{"compound": "HgZnSe2", "space_group": "P3m1", "system": "+0.8% biaxial strain in the (10-10) plane", "method": "TPSS", "mean atomic volume [Å³/atom]": 26.8}
{"compound": "LiCaF3", "space_group": "No. 63", "method": "DFT-PBE", "mean atomic volume [Å³/atom]": 13.2}
{"compound": "In2GeSiO7", "space_group": "No. 8", "system": "-2% isotropic strain within the (001) plane", "method": "DFT-PBEsol", "mean atomic volume [Å³/atom]": 12.1}
{"compound": "ordered Al0.2Ga0.8P0.2As0.8", "space_group": "No. 8", "method": "GFN1-xTB (tight binding)", "mean atomic volume [Å³/atom]": 23.2}
{"compound": "Hf5Nb3", "space_group": "No. 6", "method": "DFT (LDA)", "mean atomic volume [Å³/atom]": 19.5}
{"compound": "LaRu2P2", "space_group": "No. 139", "method": "SevenNet-0 (machine-learned potential)", "mean atomic volume [Å³/atom]": 17.9}
{"compound": "Sr2HfMnO6", "space_group": "No. 123", "system": "+1.2% isotropic strain within the (001) plane", "method": "PET-OMat-S (machine-learned potential)", "remark": "not the ground state", "mean atomic volume [Å³/atom]": 13.3}
{"compound": "ScCu2InO4", "space_group": "C2/m", "system": "+1% biaxial strain in the (010) plane", "method": "MACE-MPA-0 (machine-learned potential)", "mean atomic volume [Å³/atom]": 13.9}
{"compound": "BiRh2CrO6", "space_group": "No. 146", "method": "PBE+U", "mean atomic volume [Å³/atom]": 12.0}
{"compound": "TiMnMoO7", "space_group": "No. 2", "method": "PBE+U", "mean atomic volume [Å³/atom]": 14.5}
{"compound": "alpha-quartz GeO2", "observed": "volume = 13.53 Å³/atom (diffraction)", "method": "DFT-PBEsol", "mean atomic volume [Å³/atom]": 13.6}
{"compound": "WBiBr", "space_group": "No. 187", "method": "PBE+D3(BJ)", "mean atomic volume [Å³/atom]": 22.6}